[r2SCAN0] CdI2-type TiTe2: magnetization M = 0.0 Bohr magnetons per atom
[DFT (r2SCAN)] In2CuSr8 (#12): magnetization M = 0.0 Bohr magnetons per atom
[DFT (r2SCAN)] Zn2Mg3Ba2 (#12): magnetization M = 0.0 Bohr magnetons per atom
[DFT (r2SCAN)] CuTi2Zr (#71): magnetization M = 0.4 Bohr magnetons per atom
[DFT (r2SCAN)] ZnAgCa4 (#123): magnetization M = 0.0 Bohr magnetons per atom
[r2SCAN+rVV10] Au3Cs8Br4 (#12): magnetization M = 0.0 Bohr magnetons per atom
[DFT (r2SCAN)] Sr5Ge2As (#140): magnetization M = 0.0 Bohr magnetons per atom
[r2SCAN+U+rVV10] RbMnH2Cl8 (P-1): magnetization M = 0.0 Bohr magnetons per atom
[hybrid DFT (HSE06)] covellite CuS (P63/mmc): magnetization M = 0.0 Bohr magnetons per atom
[DFT (r2SCAN)] YCaB (#63): magnetization M = 0.0 Bohr magnetons per atom
[r2SCAN+rVV10] Ba6TeS4 (#63): magnetization M = 0.0 Bohr magnetons per atom
[DFT (r2SCAN)] La6N4Te (#63): magnetization M = 0.0 Bohr magnetons per atom
[DFT (r2SCAN)] IrTiO4 (#7): magnetization M = 0.0 Bohr magnetons per atom
[r2SCAN+U+rVV10] Mn2K2Br7 (#2): magnetization M = 0.0 Bohr magnetons per atom
[DFT (r2SCAN)] RhY3N (#63): magnetization M = 0.0 Bohr magnetons per atom
[DFT (r2SCAN)] BiBa2F8 (#44): magnetization M = 0.0 Bohr magnetons per atom
[r2SCAN+rVV10] PuLi2K2Se4 (#12): magnetization M = 0.0 Bohr magnetons per atom
[r2SCAN+rVV10] PdBa6As2 (#12): magnetization M = 0.0 Bohr magnetons per atom
[r2SCAN+U] Cu2F3 (P-1): magnetization M = 0.2 Bohr magnetons per atom
[DFT (r2SCAN)] TaCa4N4 (#2): magnetization M = 0.0 Bohr magnetons per atom
[r2SCAN+U] AlNiLi2O4 (#10): magnetization M = 0.0 Bohr magnetons per atom
[DFT (r2SCAN)] GaFeMn2 (#44): magnetization M = 0.2 Bohr magnetons per atom; vs measured: GaFeMn2 (tetragonal Heusler (D0_22-type), I4/mmm): saturation moment per atom = 0.1775 μB (5 K, magnetometry)
[r2SCAN+rVV10] Ba8As5 (#12): magnetization M = 0.0 Bohr magnetons per atom
[r2SCAN+rVV10] FeBiO (#13): magnetization M = 0.0 Bohr magnetons per atom